hexagonal Hf4AuGeN2 (space group P-6m2) by GGA-PBEsol (remark: without LO-TO splitting) => highest zone-center phonon 530 cm-1
black orthorhombic CsPbI3, [100] axis strained uniaxially by -0.8% by r2SCAN meta-GGA (remark: without LO-TO splitting) => highest zone-center phonon 116 cm-1
trigonal MgPb2SSe2 (space group P-3m1) by MACE-MPA-0 (machine-learned potential) => formation energy -0.76 eV/atom
monoclinic Ag2Al (space group C2/m) by r2SCAN meta-GGA => volume 16.6 Å³/atom
hexagonal TiAg3 (space group P63/mmc), +2% (0001) biaxial strain by MACE-MPA-0 (machine-learned potential) => energy relative to the unstrained cell 6.316 meV/atom, mean in-plane stress, positive in tension 2.728 GPa
rhombohedral ordered In0.5Al0.5Se (space group R3m) by GGA-PBEsol => shear modulus (Hill average) 29.53 GPa, Young's modulus (Hill average) 74.39 GPa, elastic constant C11 93.22 GPa, elastic constant C12 33.25 GPa, elastic constant C13 29.59 GPa, elastic constant C33 92.96 GPa
hexagonal Ti4C2SbTe (space group P-6m2), using the Hf4C2SbTe cell parameters by r2SCAN meta-GGA (remark: doubtful: the average over energy may be far from the value at the Fermi level itself, and can even change the other way) => density of states within about 0.2 eV of the Fermi level 0.610 states/eV per atom
monoclinic CsRbThBaS4 (space group P2/m), using the CsRbThPbS4 cell parameters by mBEEF => calculated smallest direct gap 2.848 eV
hexagonal TaRuCo (space group P63/mmc) by PET-OMat-S (machine-learned potential) => shear modulus (Hill average) 95.49 GPa, Young's modulus (Hill average) 253.2 GPa, elastic constant C11 397.1 GPa, elastic constant C12 193.8 GPa, elastic constant C13 148.3 GPa, elastic constant C33 407.4 GPa
AlB2PAs2 (space group Imm2), +1% uniaxial strain along [010] by GGA-PBEsol => lattice constant a 3.506 Å, lattice constant b 10.63 Å, lattice constant c 5.071 Å, density 4.029 g/cm³, mean distance to the nearest neighbour 2.076 Å, shortest distance from Al to its first shell of neighbours 2.311 Å
MnP-type NiSi, [100] axis strained uniaxially by +1% by HSE06 hybrid DFT (remark: without LO-TO splitting) => highest zone-center phonon 425 cm-1 [experiment: NiSi (Pnma): highest zone-centre phonon = 398 cm⁻¹ (film, Raman scattering at room temperature)]
Ca2CN2BrI (space group Cm) by r2SCAN meta-GGA => static dielectric constant 6.6
BaTa2F6 (space group P-31m) by GGA-PBEsol (remark: without LO-TO splitting) => highest zone-center phonon 498 cm-1
tetragonal Hf2TiSiO8 (space group I-4m2) by DSH => calculated band gap 6.83 eV
β-Al2TiO5, +0.75% (100) biaxial strain by r2SCAN meta-GGA => calculated smallest direct gap 3.737 eV
orthorhombic MgMn2Se2Te (space group Imm2) by r2SCAN meta-GGA (remark: not the ground state; without LO-TO splitting) => highest zone-center phonon 271 cm-1
tetragonal Li2AlBSe4 (space group I-4) by HISS (remark: without LO-TO splitting) => highest zone-center phonon 603 cm-1
orthorhombic TaNb3Au (space group Cmmm) by GGA-PBEsol => density of states within about 0.4 eV of the Fermi level 0.927 states/eV per atom, shear modulus (Hill average) 48.39 GPa, Young's modulus (Hill average) 133.9 GPa, highest zone-centre vibration of the computed cell 224.8 cm⁻¹, energy of mixing from Ta4Au and Nb4Au in the Fmmm structure -8.697 meV/atom, Poisson's ratio (Hill average) 0.384
tetragonal RuCu3 (space group I4/mmm) by r2SCAN meta-GGA => density of states within about 0.2 eV of the Fermi level 1.131 states/eV per atom, mean Fermi velocity 1.685 10⁵ m/s, Drude plasma energy (mean over directions) 3.097 eV, Drude plasma energy (in the basal plane) 2.894 eV, Drude plasma energy (along c) 3.467 eV, resistivity times mean free path, ρλ (mean over directions) 11.29 10⁻¹⁶ Ω m²
monoclinic LaGaSe2 (space group P21) by PBE0 (remark: without LO-TO splitting) => highest zone-center phonon 232 cm-1
orthorhombic B2NP (space group Pmc21) by PET-OMAD-S (machine-learned potential) => elastic Debye temperature 1259 K
orthorhombic In4NSb2As (space group Pmm2) by r2SCAN meta-GGA => formation energy -0.05 eV/atom
LiNbO3-type MgSiO3, under 6 GPa pressure by r2SCAN meta-GGA => lowest optical phonon at the zone centre (negative if imaginary) 292.8 cm⁻¹, mean lattice thermal conductivity at 300 K 25.93 W/(m K), lattice thermal conductivity across the c axis at 300 K 26.25 W/(m K), lattice thermal conductivity along the c axis at 300 K 25.29 W/(m K), mean lattice thermal conductivity at 300 K with a single isotope of each element 26.41 W/(m K) [experiment: MgSiO3 (enstatite, Pbca) at ambient pressure: thermal conductivity = 4.47 W/(m K) (293 K), thermal conductivity = 4.34 W/(m K) (293 K)]
orthorhombic LaTaO4, +3% equibiaxial strain in (100), other strain components zero by PET-MAD-S 1.6 (machine-learned potential) => lowest optical phonon at the zone centre (negative if imaginary) 51.93 cm⁻¹
rhombohedral PbGeSi3 (space group R3m) by vdW-DF3-opt1 (remark: doubtful: it includes the strain energy of another functional's geometry) => formation energy 0.26 eV/atom
A15 V3Pd by optPBE-vdW => calculated band gap 0.00 eV [experiment: band gap = 0 eV (A15, a metal, no gap)]
TiTaGaC (space group P-3m1), +1.5% biaxial strain in the (0001) plane by r2SCAN meta-GGA => strain normal to the (0001) plane -1.001 %
triclinic ordered Mg0.5Cd0.5GeP1.5As0.5 (space group P1), uniaxial ε_[010] = +4.5%, ε⊥ = 0 by GGA-PBEsol => lowest optical phonon at the zone centre (negative if imaginary) 69.78 cm⁻¹
cubic V3Ir (space group Fm-3m) by GGA-PBEsol => volume 13.0 Å³/atom [experiment: V3Ir (Pm-3n): volume = 13.70 Å³/atom (diffraction)]
tetragonal Cs4TlCl5 (space group I4) by N12-SX => calculated band gap 5.25 eV
orthorhombic Pd3Bi (space group Pmmn), using the Pd3Sn cell parameters by HSE06 hybrid DFT => calculated band gap 0.00 eV
cubic PdSi2 (space group Fm-3m) by PET-OMAD-S (machine-learned potential) => longitudinal speed of sound in a polycrystal 5.000 km/s, transverse speed of sound in a polycrystal 0.985 km/s, elastic Debye temperature 133.4 K